Calculated properties

ZnSiS₃ (No. 148) / HSE06 / mean atomic volume: 19.1 Å3/atom
MnFeZn₂ (No. 225) / r2SCAN / mean atomic volume: 13.3 Å3/atom
LaY₃Co₄ (No. 44) / PBEsol / mean atomic volume: 20.1 Å3/atom
LaCuSi (No. 194) / PBEsol / mean atomic volume: 20.7 Å3/atom; vs experiment: volume = 21.41 Å³/atom (diffraction)
Ir2Au (I4/mmm) / HSE06 / mean atomic volume: 15.3 Å3/atom
In₂Al₂GaSb₄As (No. 44) / LDA / mean atomic volume: 29.1 Å3/atom
NbZr₂C (No. 63) / PBEsol / mean atomic volume: 16.2 Å3/atom
HfSnS₂Te₂ (No. 156) / HSE06+D3(BJ) / mean atomic volume: 24.8 Å3/atom
ZrAlN₂ (No. 141) / PET-OMat-S (machine-learned potential) / mean atomic volume: 10.6 Å3/atom
Sr₂Cu₃Al (No. 8) / N12 / mean atomic volume: 21.4 Å3/atom
InBN₂ (No. 115), at 1.5 GPa / PET-MAD-S 1.6+D3(BJ) (machine-learned potential) / mean atomic volume: 9.8 Å3/atom
Mg₃NBi (No. 221) / r2SCAN+SOC / mean atomic volume: 17.0 Å3/atom
InP, -2% biaxial strain in the (110) plane / GFN1-xTB (tight binding) / mean atomic volume: 26.1 Å3/atom; vs experiment: unstrained InP (F-43m): volume = 25.03 Å³/atom (diffraction)
LaLuCu2O2S2 (P4mm) / r2SCAN / mean atomic volume: 15.7 Å3/atom
LaNiO2 (P4/mmm), -0.8% biaxial strain in the (001) plane / r2SCAN (remark: doubtful) / mean atomic volume: 13.0 Å3/atom
ZnO2 (Pa-3), +1% biaxial strain in the (001) plane / HSE06 / mean atomic volume: 9.8 Å3/atom
In₃AlAs₃Sb (No. 25) / r2SCAN / mean atomic volume: 28.6 Å3/atom
stannite-type Cu₂ZnSnSe₄, -0.8% uniaxial strain along [110] / HSE06 / mean atomic volume: 23.3 Å3/atom; vs experiment: unstrained Cu2ZnSnSe4 (I-42m): volume = 22.93 Å³/atom (diffraction)
CdZn₃S₃Te (No. 8) / PET-OMAD-S (machine-learned potential) / mean atomic volume: 22.6 Å3/atom
Ba2SeH2 (I4/mmm), -0.5% biaxial strain in the (100) plane / PBEsol / mean atomic volume: 23.0 Å3/atom
CsKTl₂Pb₂ (No. 99) / HSE06 / mean atomic volume: 40.4 Å3/atom
Ag₂VPO₆ (No. 12), at 2 GPa / MACE-MPA-0 (machine-learned potential) / mean atomic volume: 12.8 Å3/atom; vs experiment: Ag2VPO6 (C2/m) at ambient pressure: volume = 12.33 Å³/atom (diffraction)
γ-TaNO / PBEsol / mean atomic volume: 13.4 Å3/atom; vs experiment: volume = 13.51 Å³/atom (diffraction)
ZrPdPt7 (Fmm2) / r2SCAN / mean atomic volume: 15.7 Å3/atom
Cs₂Y₂S₃Te (No. 156), -1.5% biaxial strain in the (0001) plane / MACE-MPA-0 (machine-learned potential) / mean atomic volume: 31.1 Å3/atom
MoB₃ (No. 166) / r2SCAN / mean atomic volume: 9.2 Å3/atom
Ru2CuAl3 (Cmmm) / HISS / mean atomic volume: 12.9 Å3/atom
ZrTaAg (No. 129) / PET-OMAD-S (machine-learned potential) / mean atomic volume: 18.7 Å3/atom
YMn2Pb2 (I4/mmm) / HSE06 (remark: not the ground state) / mean atomic volume: 24.9 Å3/atom
HgAl₂ (No. 225) / PET-OMat-S (machine-learned potential) / mean atomic volume: 20.9 Å3/atom
Rb₂Hg₂TeSe (No. 12) / PBEsol / mean atomic volume: 41.8 Å3/atom
AlB2-type MgB₂ / LDA / mean atomic volume: 9.2 Å3/atom; vs experiment: volume = 9.68 Å³/atom (diffraction)